Q: What does PBEsol give for the (100) face of AgCu₆ (Immm, #71) (film thickness 3.9 Å)?
A: The average DOS within approximately ±0.2 eV of the Fermi level is 0.307 states/eV per atom.

Q: What does r2SCAN give for ordered CsMg₀.₅Cd₀.₅Sb₀.₅As₀.₅ (I2₁2₁2₁, #24)?
A: The cell volume per atom is 34 Å^3/atom.

Task: estimate the N12 result for Hg substituting for In in delafossite AgInO2 (R-3m) (1 in 7).
Answer: maximum atom-resolved spin moment 0.060 μ_B

Task: estimate the AM05 result for a neutral In-on-As antisite (site 2 of 4) in In2AlPAs2 (P3m1) (48-atom cell).
Answer: maximum atom-resolved spin moment 0.012 μ_B

Task: estimate the SOGGA result for the (110) face of half-Heusler YbPtSb (film thickness 11.5 Å).
Answer: work function φ 3.6 eV

Task: estimate the r2SCAN result for Oᵢ⁰ in TiW₇ (P4/mmm, #123) (supercell of 32 atoms).
Answer: average DOS within approximately ±0.4 eV of the Fermi level 0.423 states/eV per atom

Task: estimate the LDA result for the (11-20) face of MgTiN₂ (R-3m, #166) (film thickness 10.5 Å).
Answer: CBM depth below vacuum 3.8 eV

Q: What does r2SCAN give for CeIrGe3 (I4mm)?
A: The average DOS within approximately ±0.2 eV of the Fermi level is 1.570 states/eV per atom, the degree of spin polarisation around EF is 76.79 % and the maximum atom-resolved spin moment is 0.638 μ_B.
Experimentally, it has an ordered moment of 0.62 μB (for Ce, 1.5 K, powder neutron diffraction).